First-principles data

Within rVV10, TiGaCl6 [R3] (remark: doubtful: the gap is so narrow that the bands may be inverted) is found to have a hole mass (harmonic mean over directions) of 3.331 m_e. Within DFT-PBEsol, TiHfMg2O6 [I4/m, no. 87] (remark: doubtful) is found to have a hole mass (harmonic mean over directions) of 0.693 m_e. Within r2SCAN+D3(BJ), Mo3WS2Se6 [Cm, no. 8] (ε_biax = -4.5% in the (100) plane, all other strains zero) (remark: doubtful) is found to have a hole mass (harmonic mean over directions) of 1.371 m_e. Within DFT-PBE, LuYSi2O7 [C2, no. 5] (remark: doubtful) is found to have a hole mass (harmonic mean over directions) of 2.598 m_e. In the lab, unstrained NiPS3 (monoclinic layered honeycomb, C2/m) shows an ordered moment of 1.05 μB (for Ni, quoted from earlier experiment). NiPS3 [C2/m, no. 12] ((001) plane strained biaxially by -1%) was studied in DFT-r2SCAN, where its hole mass (harmonic mean over directions) equals 0.996 m_e and its largest spin moment on one atom equals 1.344 μB. Na2CO3 [C2/m, no. 12] ((010) plane strained biaxially by -1%) was studied in DFT-r2SCAN (remark: doubtful), where its hole mass (harmonic mean over directions) equals 3.009 m_e. Measurements on unstrained Se (trigonal, P3121) find a hole mass of 1.4 m_e (density-of-states). Within DFT-PBE, Se [P3_121, no. 152] (+2% uniaxial deformation along [11-20]) is found to have a hole mass (harmonic mean over directions) of 0.240 m_e. Within AM05, Be2RbBO3F2 [R32, no. 155] (remark: doubtful) is found to have a hole mass (harmonic mean over directions) of 2.526 m_e.